Calculated properties

| Crystal | Symmetry | experimental value | Theory | Net moment [μB per atom] |
|---|---|---|---|---|
| O6 Rb1 Ru1 Te1 | Imma | - | DFT-r2SCAN | 0.00 |
| Ag1 Ca1 Sr1 Zn1 | F4̄3m | - | DFT-r2SCAN | 0.00 |
| Y4PtCd | F-43m | - | DFT-r2SCAN | 0.00 |
| MnSb2O6 | P-31m | saturation moment per atom 0.5444 μB (powder, in a saturating field, 2.4 K, pulsed-field magnetisation up to 25 T) | DFT-PBE | 0.00 |